Simulation summary

Crystal & Space group & Theory & Volume [Å3/atom] & measured \\
\hline
Tm & Fm$\bar{3}$m & LDA+U & 30.6 & Tm (P63/mmc): volume 30.10 Å³/atom (diffraction) \\
Rh$_2$LaSiP & I4mm & PBEsol & 16.7 & - \\
Li2AgAsS4 & I-42m & r²SCAN+rVV10 & 20.5 & - \\
CsRbTeCl4Br2 & I-4m2 & r²SCAN+SOC & 33.5 & - \\